Calculated properties

formula	space group	functional	remark	result	experimental value
cubic EuRu4Sb12	Im-3	RPBE	-	E_f -0.3 eV atom⁻¹	-
HfAu2	I4/mmm	vdW-DF-cx	-	volume per atom 18 A^3/atom	-
orthorhombic lithium metagermanate (Li2GeO3)	Cmc2_1	PBE	the highest of several in any direction	zone-centre longitudinal optic mode frequency 853 cm-1	-
rock-salt lithium bromide	Fm-3m	RPBE	without LO-TO splitting	maximum zone-center phonon frequency (no LO-TO splitting) 105 cm-1	LiBr (Fm-3m): highest zone-centre phonon 171 cm⁻¹ (film, 295 K, far-infrared transmission minimum)
orthorhombic yttrium monoaluminate	-	optB86b-vdW	-	C33 374 GPa; C44 139 GPa; C66 160 GPa	-
alpha-germanium(II) sulfide	-	revPBE	it relaxed far from the starting structure	lattice parameter a 16.545 Å; b 3.613 Å; c-axis length 4.850 Å	a = 10.494, b = 3.642, c = 4.305 Å (orthorhombic layered, single crystal, 300 K, single-crystal XRD, on the paper's own axes)
orthorhombic lithium nickel phosphate (LiNiPO4)	Pnma	BLYP	-	highest zone-center phonon frequency with LO-TO splitting 1088 cm-1	-
orthorhombic Rb2CuVS4	Fddd	r2SCAN	-	lattice parameter a 5.422 Å; b 13.441 Å; c-axis length 23.616 Å	a = 5.448, b = 13.31, c = 23.431 Å (X-ray diffraction, on the paper's own axes)
hexagonal Ce3Ga3Ge2O10S3	P-62c	optB88-vdW	-	lattice parameter a 10.167 Å; c-axis length 7.413 Å	-
tetragonal K2ZnSn2Se6	P4/ncc	HSEsol	-	volume per atom 30 A^3/atom	volume 29.55 Å³/atom (293 K, diffraction)
orthorhombic platinum monogermanide	-	r2SCAN+D4	-	E_f -0.5 eV atom⁻¹	formation enthalpy -91 kJ/mol (by direct synthesis calorimetry)
chalcopyrite AgGaSe2	I-42d	RPBE	-	bulk elastic modulus 43 GPa	bulk modulus 65 GPa (chalcopyrite)
L21 Cu2MnAl	-	PET-OMATPES (a learned potential that was trained on r2SCAN), at its own relaxed structure and not DFT's	-	volume per atom 13 A^3/atom	volume 13.17 Å³/atom (diffraction)
joegoldsteinite (manganese thiochromite)	-	PBEsol	-	computed energy gap 0.0 eV	-
half-Heusler yttrium platinum antimonide	-	r2SCAN+rVV10	-	E_f -1.3 eV atom⁻¹	-
hexagonal VCo3	P6_3/mmc	HSEsol	-	E_f 0.0 eV atom⁻¹	-
MgCr2O4	Cmcm	r2SCAN	-	E_f -2.5 eV atom⁻¹	MgCr2O4 (spinel, Fd-3m): formation enthalpy -1777.8 kJ/mol (298 K)
Ba2HgS5	Pnma	r2SCAN-L	-	lattice parameter a 12.227 Å; b 8.708 Å; c-axis length 8.396 Å	a = 12.19, b = 8.677, c = 8.371 Å (293 K, diffraction, on the paper's own axes)
L12 FeNi3	Pm-3m	AM05	-	C33 318 GPa; C44 154 GPa; C66 154 GPa	C44 124 GPa (298 K)
cubic calcium boride (CaB6)	Pm-3m	revTPSS	-	volume per atom 10 A^3/atom	volume 10.21 Å³/atom (diffraction)
terbium iron garnet (TbIG)	-	HSEsol	4f levels left out	computed direct band gap 3.15 eV	-
cubic zinc cobaltite (ZnCo2O4)	Fd-3m	BLYP	without LO-TO splitting	maximum zone-center phonon frequency (no LO-TO splitting) 657 cm-1	ZnCo2O4 (Fd-3m): highest zone-centre phonon 717.8 cm⁻¹ (film, resonance Raman)
D024 TiNi3	-	LDA	-	volume per atom 11 A^3/atom	volume 11.67 Å³/atom (diffraction)
orthorhombic calcium dibromide	-	r2SCANh	-	E_f -2.3 eV atom⁻¹	formation enthalpy -682.8 kJ/mol